UAuSb2 in P4/nmm was studied in PBEsol, where its volume equals 23 Å³ per atom.

SnS2 in #227 was studied in r2SCAN, where its volume equals 24 Å³ per atom.

ordered Al0.625Ga0.375P0.75Sb0.25 in #8 was studied in r2SCAN, where its volume equals 22 Å³ per atom.

Within PBEsol, U3Si in #139 (relaxed from Fmmm) is found to have a volume of 18 Å³ per atom. Measurements on U3Si (Pm-3m) find a volume of 20.52 Å³/atom (diffraction).

Within r2SCAN, PdMn3Ti4 in #123 (under uniaxial strain of -1.6% in the [110] direction) (remark: doubtful) is found to have a volume of 14 Å³ per atom.

CuGa4AlTe8 in P-42m was studied in HSE06, where its volume equals 30 Å³ per atom.

Within N12, AlZr3C in #221 (biaxially strained by -0.5% in the (001) plane) is found to have a volume of 18 Å³ per atom.

Within r2SCAN, ordered HgBeSe0.5Te1.5 in #156 is found to have a volume of 27 Å³ per atom.